Computed values

Al$_2$Ga$_3$P$_4$As in #8, neutral H interstitial ($\mathrm{H_{i}}$), 30-atom cell, chemical potentials of the pure elements | DFT-LDA (remark: doubtful: it includes the strain energy of another functional's geometry) | formation energy: 1.5 eV
ordered GaSb$_{0.25}$As$_{0.75}$ in #215, neutral As-on-Sb antisite defect ($\mathrm{As_{Sb}}$), 32-atom cell, chemical potentials of the pure elements | DFT-LDA (remark: doubtful: it includes the strain energy of another functional's geometry) | formation energy: -0.2 eV
InN in #216 | hybrid DFT (HSE06) | calculated E$_g$ (direct): 0.539 eV; vs experiment: band gap 0.61 eV (zincblende, direct)
cubic perovskite cesium cadmium fluoride in Pm-3m, cubic, $\mathrm{V_{Cs}}^{0}$, 40-atom cell, from the pure elements | DFT (PBEsol) (remark: doubtful: it includes the strain energy of another functional's geometry) | formation energy: 6.1 eV
HgSO4 in Pmn21, sheet, 2 layers | revPBE+D3(BJ) | calculated energy gap: 1.9 eV; vs experiment: bulk HgSO4 (Pmn21): band gap 4.13 eV (298 K, UV-Vis-NIR transmittance)
wurtzite MgS in P63mc, (10-10) surface, 13.9 Å film | DFT-LDA | E$_{surf}$: 0.7 J/m2
HfNbW2C3 in R3m, neutral W vacancy (6-fold site), 28-atom cell, from the pure elements | DFT (r2SCAN) | formation energy: 2.7 eV
CoMnLaGe in #160 | PW91 (remark: doubtful: it includes the strain energy of another functional's geometry) | mixing enthalpy with respect to R-3m LaCo$_2$Ge and R-3m LaMn$_2$Ge: -1.674 meV per atom
fluorite-type CoSi$_2$ in #225, neutral Si-on-Co antisite defect ($\mathrm{Si_{Co}}$), 24-atom cell, Si-rich growth conditions | DFT-LDA | formation energy: 0.9 eV
β-Pd$_3$Mg in #221 | revPBE | D(E) averaged from about 0.4 eV below to about 0.4 eV above E$_F$: 0.846 states/eV per atom
AlGaS$_3$(100) in #12, 7.6 Å thick | DFT (PBEsol) | VBM depth below vacuum: 6.2 eV
Al$_2$Ga$_2$InSbAs$_4$ in #8 | DFT-LDA | enthalpy of formation: -0.3 eV per atom
WC, (11-20) film, about 9 Å thick | optB88-vdW | D(E) averaged from about 0.2 eV below to about 0.2 eV above E$_F$: 0.496 states/eV per atom
HfSSe in #11, 2D sheet, 2-layer | LDA (VWN) (remark: doubtful: it includes the strain energy of another functional's geometry) | energy of cleavage: 0.2 J/m2
MgZn3Te4 in P63mc | DFT (PBE) | atomic volume: 31 Å³/atom
InScO$_3$(100) in #12, 17.3 Å thick | DFT (PBE) | calculated E$_g$ (direct): 2.532 eV
WTaN$_2$(010) in #26, 5.8 Å thick | DFT (PBE) | E$_{surf}$: 2.5 J/m2
ZrSi$_5$N$_8$ in #82, Bi-on-Si substitution ($\mathrm{Bi_{Si}}$) (site 1 of 2), site fraction 1/10 | mBJ | calculated largest energy gap near the Fermi level: 1.615 eV | calculated occupied-unoccupied gap: 0.368 eV
NbTaCN in #156 | DFT (r2SCAN) | enthalpy of formation: -0.9 eV per atom
Pb$_3$MgI$_8$ in #10, neutral H interstitial ($\mathrm{H_{i}}$), cell size N$_{atoms}$ = 24 | PBE+rVV10L | total spin magnetic moment of the cell: 1 Bohr magnetons | maximum local spin moment: 0.238 Bohr magnetons
ordered GeS$_{0.5}$Se$_{0.5}$ in #11 | HSE06@PBE | calculated energy gap: 1.4 eV; vs experiment: GeS0.5Se0.5 (alloy, Pnma): band gap 1.38 eV (polarised absorption and photoreflectance)
Hf3TiAl2C2 in P3m1, Nb substituting for Ti, 1 in 4 | PET-MAD-S 1.6 (machine-learned potential) | ΔE$_{sub}$: 0.2 eV
MnPtSb in F-43m, (110) surface, 8.8 Å film | PET-OMat-S (machine-learned potential) | E$_{surf}$: 1.0 J/m2
ordered In$_{0.5}$Ga$_{0.5}$S in #160, 2D sheet, layer count 1 | DFT (PBEsol) (remark: doubtful) | VBM depth below vacuum: 6.5 eV